Crystal; Space group; System; Method; Remark; Result; experimental value
C3Se8; P-1; at 2 GPa; MACE-MPA-0+D3(BJ) (machine-learned potential); -; average volume per atom 21.5 Å³ per atom; -
MnCu4Te4; I-42m; -; DFT (PBEsol); -; "transverse wave speed c_T in a polycrystalline solid 1.792 km s⁻¹; Debye temperature from elastic wave velocities 212.8 K"; -
Nb5Ni; Cmmm; -2% uniaxial strain along [001]; MACE-MPA-0 (machine-learned potential); -; average volume per atom 16.9 Å³ per atom; unstrained Nb5Ni (Fd-3m): volume = 16.44 Å³/atom (diffraction)
CdZnK6H10; I-42m; biaxially strained by -1% in the (001) plane; vdW-DF-C09; -; calculated min. direct gap 3.623 eV; -
Ga3InPNSb2; Pmm2; -; r2SCAN meta-GGA; -; average volume per atom 22.7 Å³ per atom; -
ordered CdTe0.75Se0.25; P-43m; biaxially strained by +0.8% in the (001) plane; r2SCAN meta-GGA; -; electron band mass 0.09 m0; -
Au2RbPSe4; I222; biaxially strained by +0.75% in the (001) plane; optB88-vdW; -; calculated min. direct gap 1.507 eV; -
Mo3Se2S2; C2/m; -; r2SCAN meta-GGA; -; average DOS within approximately ±0.2 eV of the Fermi level 0.660 states/eV per atom; -
Ti2Pd3NiGe3; Amm2; +3% biaxial strain in the (001) plane; SevenNet-l3i5 (machine-learned potential); -; average volume per atom 15.9 Å³ per atom; -
SnTe2; Pa-3; -; PET-OMat-S (machine-learned potential); -; "G_VRH 5.55 GPa; isotropic Young's modulus in the Voigt–Reuss–Hill (VRH) scheme 15.68 GPa; c11 37.94 GPa; c12 26.39 GPa; c44 5.40 GPa; Poisson's ratio (Hill) 0.414"; -
Ag2LiSbSe4; P-42m; -; PET-OMat-S (machine-learned potential); without LO-TO splitting; highest-frequency Γ mode without LO–TO splitting 329 cm⁻¹; -
Ni6CrHf; Pmm2; keeping the TaCrNi6 lattice; DFT (PBEsol); -; "mean nearest-neighbour distance 2.402 Å; average of the 12 shortest interatomic distances from the Hf site 2.561 Å"; -